Calculated properties

compound, symmetry, system, functional, remark, result, measured
CdZnS2, P-4m2, on the lattice of CdZnSe2, LDA, -, harmonic average of the effective mass of holes over crystal directions 0.277 m₀, -
zinc-blende InP, F-43m, -, PBEsol, -, GH 32.28 GPa; E_VRH 83.45 GPa; elastic stiffness constant C11 94.86 GPa; elastic stiffness constant C12 53.16 GPa; elastic stiffness constant C44 43.28 GPa, "shear modulus = 34.3 GPa (isotropic average of measured elastic constants), Young's modulus = 93.8 GPa (zincblende, isotropic polycrystal average), C11 = 102.2 GPa (zinc blende, 300 K), C12 = 56.1 GPa, C44 = 46 GPa"
YZn5, P6/mmm, -, PET-OMAD-S (machine-learned potential), -, GH 50.08 GPa; E_VRH 126.3 GPa; elastic stiffness constant C11 142.2 GPa; elastic stiffness constant C12 56.11 GPa; elastic stiffness constant C13 58.02 GPa; elastic stiffness constant C33 167.4 GPa, -
Au2BaS2, #139, -, PBE, -, N(E) within ~0.2 eV of EF 0.034 states/eV per atom, -
CdI2-type ZnH2O2, -, -, PBE+D3(BJ), -, mean atomic volume 8.1 Å³/atom, "ZnH2O2 (P212121): volume = 10.65 Å³/atom (5 K, diffraction)"
NbFeBi, F-43m, on the lattice of NbFeSb, PBEsol, -, net spin moment 0.00 μB/atom, -
ordered Ga0.25Al0.75N, #115, -, PBE+D3(BJ), -, computed minimum direct energy gap 3.409 eV, "Ga0.25Al0.75N (alloy, P63mc): band gap = 5.2 eV (film, doped, 295 K, photoluminescence)"
ordered Si0.5Ge0.5, #51, -, PBE, -, mean atomic volume 22.0 Å³/atom, -
Ru2Ge3, #139, -, r²SCAN, -, lowest zone-center optical phonon frequency (negative if imaginary) 82.53 cm^-1, -
SbAl3As4, P-43m, -, GFN1-xTB (tight binding), without LO-TO splitting, maximum zone-center phonon frequency (no LO-TO splitting) 321 cm^-1, -
BiInAu, #129, -, SevenNet-0 (machine-learned potential), -, GH 7.07 GPa; E_VRH 20.22 GPa; elastic stiffness constant C11 61.78 GPa; elastic stiffness constant C12 45.29 GPa; elastic stiffness constant C13 41.19 GPa; elastic stiffness constant C33 60.07 GPa, -
Ga3BP4, #215, -, PBEsol, -, bulk elastic modulus 99 GPa, -
SnTiCd2O6, #146, -, PBEsol, -, low-frequency dielectric constant 17.5, -
antifluorite dimagnesium stannide, -, -, PBEsol, -, lowest zone-center optical phonon frequency (negative if imaginary) 190.5 cm^-1, -
AlB2-type TaB2, P6/mmm, -, MACE-MPA-0 (machine-learned potential), -, mean atomic volume 9.2 Å³/atom, volume = 8.98 Å³/atom (diffraction)
Pb2NH, #166, -, PBEsol, -, N(E) within ~0.2 eV of EF 0.237 states/eV per atom; average vF 8.119 10⁵ m/s; GH 28.07 GPa; E_VRH 72.53 GPa; elastic stiffness constant C11 108.5 GPa; elastic stiffness constant C12 35.07 GPa, -
NaNCO, #160, -2% equibiaxial strain in (11-20), r²SCAN, -, out-of-plane strain normal to (11-20) 2.047 %, -
wurtzite ZnO, P63mc, -, PBE, -, effective mass of electrons 0.13 m₀, "electron mass = 0.28 m_e (hexagonal (C6v), single crystal)"
ordered Al0.75In0.25P, #215, -, PBEsol, -, polycrystalline longitudinal elastic wave velocity vl 6.674 km s⁻¹; polycrystalline transverse sound velocity 3.676 km s⁻¹; Debye temperature from elastic constants 438.6 K, -
body-centered cubic elemental potassium, -, -, LDA, -, mean atomic volume 58.5 Å³/atom, "volume = 71.77 Å³/atom (66 K, diffraction)"
AlGaInP3, #156, -, r²SCAN, -, effective mass of electrons 0.16 m₀, -
hexagonal tungsten mononitride, #187, in the unit cell of WC, r²SCAN, -, N(E) within ~0.2 eV of EF 0.487 states/eV per atom; average vF 7.205 10⁵ m/s, -
spinel dimagnesium silicate, -, "ε_[001] = +2.4%, uniaxial", LAK, -, effective mass of electrons 0.40 m₀, -
ScInN2, P4/nmm, -, LAK, -, harmonic average of the effective mass of holes over crystal directions 0.528 m₀, -